DFT results

Calculations on HfTa3N4 in R-3m (at 2 GPa) with SCAN yield a density of states within about 0.2 eV of the Fermi level of 0.383 states/eV per atom.
Calculations on the barium aluminum titanium oxide Ba3Al2TiO8 in Cm, No. 8 with GGA-PBEsol yield a lattice constant a of 14.21 Å, a lattice constant b of 3.808 Å, a lattice constant c of 7.825 Å, a density of 5.275 g/cm³, a mean distance to the nearest neighbour of 1.971 Å and a β of the conventional cell of 107.5 °.
Calculations on an atomically thin sheet of lead bromide PbBr2 with GGA-PBE yield an ionization potential of 7.0 eV.
When EuCo2Al9 (P6/mmm) at ambient pressure is measured, a = 7.865, c = 3.898 Å (293 K, diffraction). Calculations on EuCo2Al9 intermetallic in P6/mmm, No. 191 (pressure: 5 GPa) with GGA-PBE yield a lattice constant a of 7.753 Å, a lattice constant c of 3.799 Å, a density of 4.304 g/cm³, a mean distance to the nearest neighbour of 2.473 Å, a shortest distance from Co to its first shell of neighbours of 2.238 Å and a longest distance from Co to its first shell of neighbours of 2.512 Å.
Calculations on the lead mercury selenide PbHgSe2 in P3m1, No. 156 with GGA-PBEsol yield an energy of formation of -0.2 eV per atom.
Calculations on ScFeRh intermetallic in Imma, No. 74 with PW91 yield a net moment of 0.7 μB per atom.
With GGA-PBEsol, we obtain for SnSi3C2Ge2 in Pm, No. 6 (pressure: 20 GPa) a volume of 13 Å³ per atom.
Calculations on an atomically thin sheet of molybdenum sulfide MoS2 (uniaxially strained by +3% along a shortest lattice vector, transverse dimensions unchanged) with revPBE yield an energy relative to the unstrained cell of 9.600 meV/atom and a uniaxial stress, positive in tension of 3.427 N/m.
With GFN1-xTB (tight binding), we obtain for NbW3S4Se4 in Pm, No. 6 ([010] axis strained uniaxially by +1.5%) a density of states within about 0.4 eV of the Fermi level of 0.310 states/eV per atom, an energy relative to the unstrained cell of 1.826 meV/atom and a uniaxial stress, positive in tension of 2.135 GPa.
Calculations on the zinc selenide ZnSe ((111) plane strained biaxially by +3%) with PET-OMat-S (machine-learned potential) yield an energy relative to the unstrained cell of 14.99 meV/atom and a mean in-plane stress, positive in tension of 3.205 GPa.
Calculations on an atomically thin sheet of ordered ZnS0.5Se0.5 with PET-OMat-S (machine-learned potential) (remark: without LO-TO splitting) yield a top optical phonon of 267 cm⁻¹.
Calculations on zinc-blende GaBi in F-43m with GGA-PBEsol yield a density of states within about 0.2 eV of the Fermi level of 0.098 states/eV per atom.